DFT results

| Crystal | Space group | Theory | Volume [Å³/atom] | measured |
|---|---|---|---|---|
| monoclinic Co2 O5 Sr2 | Pm | r2SCAN+U | 14 | Co2 O5 Sr2 (Ima2): volume = 13.36 Å³/atom (diffraction) |